Calculations on As3PTe6 (space group Pm) with HSE12s yield a computed bandgap of 0.3 eV.

Experiment gives unstrained PtS (P42/mmc) a volume of 18.36 Å³/atom (diffraction). With PET-OMat-S (machine-learned potential), we obtain for tetragonal PtS (under biaxial strain of -0.8% in the (110) plane) a volume of 19 Å³/atom.

Calculations on YTiPO (space group P4/nmm) (lattice parameters set to YRuPO values) with PBEsol+DMFT yield a largest screened d-shell local moment in the paramagnetic phase of 0.154 μB, a largest unscreened (instantaneous) d-shell local moment of 1.615 μB and an effective mass enhancement of 1.192.

Experimentally, GaP (zincblende, F-43m) has a formation enthalpy of -100.4 kJ/mol, or -0.5203 eV/atom (298.15 K). With DFT-HSE06, we obtain for GaP (space group P63/mmc) (remark: doubtful: it includes the strain energy of another functional's geometry) a formation energy of 0.0 eV per atom.

Calculations on B2 NiAl (space group Pm-3m) with WC yield an average DOS within approximately ±0.2 eV of the Fermi level of 0.415 states/eV per atom and a mean magnitude of the group velocity on the Fermi surface of 6.990 10⁵ m/s.

Calculations on AgPS (space group Pnma) (under biaxial strain of -1.2% in the (001) plane) with DFT-r2SCAN yield a d_max from P to its first coordination shell of 2.406 Å and an out-of-plane strain ε_⊥ for the (001) orientation of 1.253 %.

With DFT-PBEsol, we obtain for Rb2NbSeCl5 (space group I4mm) a one-third of the trace of the high-frequency dielectric tensor of 3.786, a long-wavelength index of refraction (isotropic average) of 1.946 and a lowest q = 0 optical phonon frequency ν_opt (minus sign if imaginary) of 12.36 cm⁻¹.

In the lab, MgO (Fm-3m) shows a refractive index of 1.66 (polycrystal, at 4300 nm, hot-pressed). In the lab, MgO (rocksalt, Fm-3m) shows an electronic permittivity of 2.95 (single crystal, 295 K, infrared reflectance). Calculations on MgO (space group R3m) with DFT-PBEsol yield a lowest q = 0 optical phonon frequency ν_opt (minus sign if imaginary) of 115.8 cm⁻¹, a one-third of the trace of the high-frequency dielectric tensor of 3.089, a long-wavelength index of refraction (isotropic average) of 1.758 and an extraordinary minus ordinary refractive index of 0.012.

Calculations on BaSr2In3Sn3H3 (space group R3) with DFT (LDA) yield a formation energy of -0.5 eV per atom.

Calculations on Ba3Sr3P3I2Cl (space group Cm) with DFT-r2SCAN yield an average distance d_avg from Cl to the 6 nearest atoms of 3.497 Å and an average distance d_avg from I to the 6 nearest atoms of 3.567 Å.

Calculations on TiNi5 (space group Cmmm) with DFT-r2SCAN yield an average DOS within approximately ±0.2 eV of the Fermi level of 1.028 states/eV per atom.

With DFT-HSE06, we obtain for CoPd5 (space group P-62m) (under biaxial strain of +1.5% in the (10-10) plane) (remark: doubtful: the cells may be in different spin or electronic states, so their differences needn't come from the stated change) a volume of 15 Å³/atom.